Task: estimate the rVV10 result for C5H10N2O5 [C2/c].
Answer: V/N 8.6 Å^3/atom
As measured, it has a volume of 8.90 Å³/atom (150 K, diffraction).